## GdYbAg2 in Fm-3m
DFT-r2SCAN results
abs(m_spin) on Gd (SOC): 7.17 μB

## LuFe2O4 in C2/m
DFT-HSE06 results
calculated E_g: 0.66 eV
lab value: LuFe2O4 (R-3m): band gap 0.5 eV (optical spectroscopy)

## BiNpN in P4/nmm
DFT-r2SCAN results
total magnetic moment per atom: 1.14 μ_B/atom

## Cs2BaI4 in C2/m
r2SCAN+rVV10 results
volume: 50.5 Å³/atom